First-principles data

According to GGA-PBEsol, RhCu4Al5 intermetallic in P4/mmm, #123 (remark: without LO-TO splitting) has a highest Γ-point phonon frequency of 367 cm⁻¹. According to GGA-PBEsol, VInF3 in Pm-3m has a bulk modulus B of 82 GPa. At the HSE level, GaAl4N5 in I-4 shows a ΔEf of -1.30 eV per atom. At the GGA-PBEsol level, Y2Sc2AlN5 (yttrium scandium aluminum nitride) in Immm, #71 (remark: without LO-TO splitting) shows a highest Γ-point phonon frequency of 671 cm⁻¹. According to LDA, V2PdAgS4 (vanadium palladium silver sulfide) in P-3m1, #164 (remark: doubtful: it includes the strain energy of another functional's geometry) has a ΔEf of -0.86 eV per atom. At the GGA-PBEsol level, Cu2InAlS4 (copper indium aluminum sulfide) in I-42m, #121 shows a wavenumber of the lowest-lying optical phonon at the Brillouin zone centre (negative if imaginary) of 70.52 cm⁻¹. According to r²SCAN, Gd3ScS (gadolinium scandium sulfide) in Pm-3m, #221 has a bulk modulus B of 55 GPa. According to rev-vdW-DF2, CdAl2Se4 (cadmium aluminum selenide) in P-42m, #111 (on the lattice of CuAl2Se4) has a theoretical minimum direct band gap of 2.131 eV. In experiments on unstrained CdAl2Se4 (I-4), the band gap is 3.08 eV (13 K, optical energy gap). At the GGA-PBEsol level, BaRhAg2 intermetallic in R3m, #160 shows a wavenumber of the lowest-lying optical phonon at the Brillouin zone centre (negative if imaginary) of 44.53 cm⁻¹, a phonon-limited in-plane resistivity ρab at 300 K of 9.381 μΩ·cm, a ρph(300 K) along c of 53.83 μΩ·cm, an electron-phonon coupling constant λ of 0.196 and an electron mean free path λ (300 K) of 12.98 nm. According to GGA-PBEsol, CaRhZn2 intermetallic in R3m, #160 (on the lattice of CaAgZn2) has a (ρλ)_ab of 10.82 10⁻¹⁶ Ω m² and a ρλ product along [001] of 23.00 10⁻¹⁶ Ω m². According to GGA-PBEsol, Al5P3As2 in I-4m2, #119 has a cell volume per atom of 21.4 Å^3/atom. At the MS-PBEl level, Hf2Se in P63/mmc shows a cell volume per atom of 20.6 Å^3/atom. According to SG4, LiMgInO3 in Imm2 has a cell volume per atom of 10.2 Å^3/atom. At the r²SCAN+SOC level, Sc4PAsBi2 in P2/m, #10 (+3.6% shear strain between [010] and [001]) shows a DOS within ~0.2 eV of EF of 0.254 states/eV per atom, an E_strained − E_unstrained of 4.501 meV/atom and a τ of 1.726 GPa. At the GGA-PBEsol level, ZrPdGe2 in P4/nmm shows a theoretical density of 8.431 g/cm³, a mean nearest-neighbor separation of 2.671 Å, an a of 3.855 Å, a unit cell dimension c of 9.091 Å and a mean distance between the palladium site and the 8 closest atoms of 2.649 Å. According to GGA-PBEsol, Ru2Co intermetallic in P-62m, #189 (remark: doubtful) has a ħω_p,ab of 4.149 eV. According to MACE-MPA-0+D3(BJ) (machine-learned potential), Rb2NaIrCl6 (rubidium sodium iridium chloride) in Fm-3m, #225 has a Hill-averaged shear modulus GH of 14.05 GPa, an E_VRH of 35.55 GPa, a c11 of 49.44 GPa, a c12 of 13.16 GPa, a c44 of 11.83 GPa and a Hill-averaged Poisson ratio of 0.265. According to GW (G0W0 from r²SCAN), CsRbSn2F6 (cesium rubidium tin fluoride) in Amm2, #38 has a theoretical minimum direct band gap of 4.491 eV. According to r²SCAN, Sr2AuP (strontium gold phosphide) in R3m, #160 (remark: without LO-TO splitting) has a highest Γ-point phonon frequency of 221 cm⁻¹. At the rev-vdW-DF2 level, Zr3PtGa5 intermetallic in P-62m, #189 shows a DOS within ~0.2 eV of EF of 0.578 states/eV per atom. According to mBEEF, Ga8PAs5Sb2 in R3m, #160 (on the lattice of Al8PAs5Sb2) has a theoretical band gap of 0.00 eV. According to TASK, ScGaAlN3 (scandium gallium aluminum nitride) in Imm2, #44 has a conduction-band effective mass of 0.53 m₀. At the PET-OMAD-S (machine-learned potential) level, Mg3CdPt4In4 intermetallic in P-43m, #215 shows a cell volume per atom of 21.0 Å^3/atom. At the GGA-PBEsol level, LiZn2GaS4 (lithium zinc gallium sulfide) in I-42m, #121 shows a Debye temperature ΘD from the average sound velocity of 345.8 K. According to HSE12, Sc2NbSi2 in P4/mbm has a theoretical band gap of 0.00 eV. At the LAK level, MgAg3 intermetallic in Pmmm, #47 (remark: doubtful: it includes the strain energy of another functional's geometry) shows a ΔEf of 0.01 eV per atom. According to HSE, Ag2CdSiS4 in Pmn21 has a ΔEf of -0.58 eV per atom. According to r²SCAN, CrBa2SbO6 in Fm-3m, #225 has a wavenumber of the lowest-lying optical phonon at the Brillouin zone centre (negative if imaginary) of 133.2 cm⁻¹. According to GGA-PBEsol, SnSi5 (tin silicide) in I-4m2, #119 has a Hill-averaged shear modulus GH of 51.18 GPa, an E_VRH of 127.0 GPa, a c11 of 158.3 GPa, a c12 of 30.93 GPa and a c13 of 55.54 GPa. At the r²SCAN level, Sn7C (tin carbide) in P-43m, #215 (+4.5% shear strain between [001] and [110]) shows a mean nearest-neighbor separation of 2.499 Å, a distance from tin to the closest atom in its first coordination shell of 2.300 Å and a longest Sn bond length in the first coordination shell of 2.851 Å. At the GGA-PBEsol level, PtAu3 in C2/m shows a wavenumber of the lowest-lying optical phonon at the Brillouin zone centre (negative if imaginary) of 65.36 cm⁻¹. At the r²SCAN level, AuAsTe4 in C2/m (-1.5% uniaxial strain along [100]) (remark: without LO-TO splitting) shows a highest Γ-point phonon frequency of 153 cm⁻¹.